Se (selenium) (space group Cmcm) by OFR2 → volume 22.5 Å³ per atom [experiment: Se (P21/c): volume 28.47 Å³/atom (173 K, diffraction)]
MgHg₂SeTe₂ (space group Cm) by PBEsol → volume 32.0 Å³ per atom
Cr₂Co₃Ni₃ (space group Fmmm) by r2SCAN (remark: doubtful) → volume 10.9 Å³ per atom
BaSnS₃ (space group Pnma) by HSE06 → volume 24.7 Å³ per atom